According to MACE-MPA-0 (machine-learned potential), Ba₂IrO₄ (space group I4/mmm) (uniaxial [100] strain of +1.5%) has a cell volume per atom of 16.1 Å³/atom.
According to PBEsol, VP₂O₇ (space group P2₁/c) ((001) in-plane biaxial strain of -2.4%) has a cell volume per atom of 12.6 Å³/atom. When unstrained VP2O7 (P21) is measured, the volume is 12.38 Å³/atom (diffraction).
According to PBE, ordered In₀.₅Al₀.₂₅Ga₀.₂₅P₀.₇₅As₀.₂₅ (space group Pmm2) (at a pressure of 2 GPa) has a cell volume per atom of 23.5 Å³/atom.
According to PBEsol, LuPb₂SbO₆ (space group P4/mmm) has a cell volume per atom of 14.2 Å³/atom.
According to PBE, GeSi₅ (space group P3m1) has a cell volume per atom of 21.0 Å³/atom.
At the TPSS level, CsHgSe (space group Cmcm) shows a cell volume per atom of 39.2 Å³/atom.
According to r2SCAN, AuAg₂PdIn (space group R3m) has a cell volume per atom of 17.9 Å³/atom.
At the PBEsol level, CuInO₃ (space group R3m) (uniaxial [0001] strain of -2.4%) shows a cell volume per atom of 11.3 Å³/atom.